Compound, Symmetry, System, Theory, Mean atomic volume [Å³/atom], experimental value
KTaO3, Pm-3m, -, PBEsol, 13, "volume 12.69 Å³/atom (298 K, diffraction)"
Mg₄SSeTe₂, P4̄2m, +0.5% biaxial strain in the (001) plane, PBEsol, 29, -
KLaZrTiO₆, I4̄, +1.5% biaxial strain in the (001) plane, r2SCAN, 13, -
Mg2SiO4, I4/mmm, at 5 GPa, PBE+D3(BJ), 9, Mg2SiO4 (Pnma) at ambient pressure: volume 10.37 Å³/atom (diffraction)
Cd₂Zn₃S₄Se, R3m, -1.2% biaxial strain in the (0001) plane, PET-OMat-S (machine-learned potential), 23, -
ZrTi3N4, C2/m, -0.75% uniaxial strain along [001], PET-MAD-S 1.6 (machine-learned potential), 10, -
GeBiSbS₄, I4̄m2, -, WC, 24, -
Zn2Br3I, P-6m2, -, LDA, 28, -
BaAu₄Bi₂, R3̄m, -, PBE, 28, -
PdAuSn₈, C222, -, PBEsol, 24, -
SiCO₄, P2₁, +0.8% biaxial strain in the (010) plane, r2SCAN, 11, -
Ho₅Fe₆Co₁₅C₄, P6/mmm, -, PBE, 12, -